Simulation summary

Calculations on orthorhombic ordered Ta0.5Nb0.5Bi [Pmm2] (biaxial ε_∥ = +1%, (010) plane) with rev-vdW-DF2 yield a V/N of 23.8 Å^3/atom. With vdW-DF2, we obtain for orthorhombic Cu6SnTeSe4S4 [Imm2] a V/N of 24.5 Å^3/atom. With PET-OMat-S (machine-learned potential), we obtain for Al4BAs3Sb2 [Cm] a V/N of 23.7 Å^3/atom. Calculations on orthorhombic In2GaN3 [Imm2] with PET-OMAD-S (machine-learned potential) yield a V/N of 14.0 Å^3/atom. With r2SCAN, we obtain for Pt2CuGe [Cmmm] a V/N of 14.3 Å^3/atom. Calculations on In4PSb3 [P3m1] with HSE06 yield a V/N of 32.6 Å^3/atom. Calculations on orthorhombic SbGa2NAs2 [Imm2] with HSE06 yield a V/N of 20.7 Å^3/atom. Calculations on spinel MgV2O4 [Fd-3m] (biaxial ε_∥ = +2%, (001) plane) with PBEsol (remark: not the ground state) yield a V/N of 10.4 Å^3/atom. Experimentally, unstrained MgV2O4 (Fd-3m) has a volume of 10.66 Å³/atom (diffraction). With HSE06+D3(BJ), we obtain for triclinic ordered NI0.75Br0.25Cl [P-1] a V/N of 30.4 Å^3/atom. With vdW-DF2, we obtain for MgLa3O [Pm-3m] a V/N of 28.8 Å^3/atom. Calculations on orthorhombic PbSnSeTe [Amm2] (biaxial ε_∥ = -1%, (010) plane) with LDA yield a V/N of 27.6 Å^3/atom. Calculations on Rb2NbSeCl5 [I4mm] (at 6 GPa) with optB88-vdW yield a V/N of 23.7 Å^3/atom.